HSE06+D3 run on GeGaBiSe [P3m1] finished: volume = 28.7 Å³ per atom
DFT (r2SCAN) run on Cu3Ir [P63/mmc] finished: volume = 12.3 Å³ per atom
r2SCAN+rVV10 run on CsMnBr3 [P63/mmc] (remark: not the ground state) finished: volume = 31.8 Å³ per atom [experiment: volume 32.76 Å³/atom (diffraction)]
DFT (r2SCAN) run on ZrPdCuIn [P42/mmc] finished: volume = 17.2 Å³ per atom
HSE06+D3 run on GaBiSe [C2/m] finished: volume = 29.4 Å³ per atom
PET-OMat-S (machine-learned potential) run on FeRuPt [I4mm] (remark: not the ground state) finished: volume = 13.2 Å³ per atom
DFT-PBEsol run on Mg2SnSiN4 [Cm], 1 + 1 superlattice finished: volume = 12.3 Å³ per atom
HISS run on hcp Ag finished: volume = 17.8 Å³ per atom [experiment: volume 17.81 Å³/atom (diffraction)]
DFT (r2SCAN) run on ordered Ba0.5Sr0.5AuAs [P-3m1], superlattice period 1 + 1 finished: volume = 26.1 Å³ per atom
DFT-PBEsol run on Ir4In3Pb3 [P2/c], superlattice period 2 + 2 finished: volume = 20.4 Å³ per atom
DFT (r2SCAN) run on ordered Ba0.5Sr0.5NiZnGe2 [C222] finished: volume = 19.4 Å³ per atom
DFT-PBEsol run on Cs3Rb3TeSe5 [P31m], 2 + 2 superlattice finished: volume = 41.7 Å³ per atom
DFT-PBEsol run on Fe2CoPt [P-6m2] finished: volume = 12.3 Å³ per atom
DFT (r2SCAN) run on RhCu4 [I4/m] finished: volume = 12.0 Å³ per atom
rMS-RPBEl run on Sn3Se [Pmm2] finished: volume = 28.0 Å³ per atom
PET-OMat-S (machine-learned potential) run on Mo2IrPt5 [Amm2] finished: volume = 15.4 Å³ per atom
DFT (LDA) run on Pd2S [P63/mmc] finished: volume = 15.1 Å³ per atom
rVV10 run on PdTeSe [P-3m1], superlattice period 2 + 2 finished: volume = 23.6 Å³ per atom
rMS-RPBEl run on HfTiWAl2Ga [Cm], 1 + 1 superlattice finished: volume = 16.7 Å³ per atom
HISS run on CsAlBiH [P3m1] finished: volume = 30.0 Å³ per atom
SevenNet-0 (machine-learned potential) run on ordered K0.5Na0.5InAs [P21/m], superlattice period 2 + 2 finished: volume = 30.3 Å³ per atom
DFT-PBEsol run on Hf4GaGe [P4/nbm], superlattice period 1 + 1 finished: volume = 19.1 Å³ per atom
DFT (r2SCAN) run on CoCuAuNi2 [Pmn21], superlattice period 2 + 2 (remark: doubtful) finished: volume = 12.3 Å³ per atom
MACE-MPA-0 (machine-learned potential) run on Co3Al [Fm-3m] finished: volume = 11.5 Å³ per atom
EAM (force field) run on FeNi2 [P-3m1] finished: volume = 11.1 Å³ per atom
hybrid DFT (HSE06) run on Mg2Hg4S4TeSe [Cm] finished: volume = 27.0 Å³ per atom
EAM (force field) run on A15 Mo3Al [Pm-3n] finished: volume = 16.5 Å³ per atom
MACE-MPA-0 (machine-learned potential) run on Zr2Ti2Ag [Cmmm], superlattice period 1 + 1 finished: volume = 19.7 Å³ per atom
DFT (r2SCAN) run on NiZn3 [I4/mmm] finished: volume = 12.6 Å³ per atom
DFT-PBEsol run on YPtSiGe [C2/m], superlattice period 2 + 2 finished: volume = 18.5 Å³ per atom
DFT-PBEsol run on RhPt2Al2 [Cmmm] finished: volume = 14.3 Å³ per atom
PET-OMat-S (machine-learned potential) run on TaAs [I41md] finished: volume = 17.6 Å³ per atom